Si3CGe2 (P3m1) was studied in PW91, where its computed energy gap equals 0.00 eV.
Within LDA, cubic La₂O₆RuTi (Fm-3m, no. 225) (at 15 gigapascals) (remark: doubtful: the gap is so narrow that the bands may be crossed or inverted) is found to have a computed energy gap of 0.04 eV.
Within rev-vdW-DF2, ScGe2SbS5 (P3m1) (-2% biaxial strain in the (0001) plane) is found to have a computed energy gap of 0.44 eV.
Within HSE, 4H-ZnS (P63mc) is found to have a computed energy gap of 3.28 eV. Measurements on ZnS (P63mc) find a band gap of 3.85 eV (4H).
trigonal CsLiOS (P3m1, no. 156) (fixed RbLiSO cell) was studied in GGA-PBE, where its computed energy gap equals 1.06 eV.
Within GW (G₀W₀@LDA), trigonal ordered In₀.₅Ga₀.₅N (P3m1, no. 156) (under biaxial strain of -1.5% in the (11-20) plane) is found to have a computed energy gap of 0.89 eV. In experiments on In0.5Ga0.5N (alloy, wurtzite, P63mc), the band gap is 1.75 eV (film, 295 K, optical absorption).
Within revPBE, tetragonal NiPd₂Zn (P4/mmm, no. 123) is found to have a computed energy gap of 0.00 eV.
An ultrathin sheet of ordered GeS₀.₅Se₀.₅ was studied in GGA-PBEsol, where its computed energy gap equals 0.99 eV.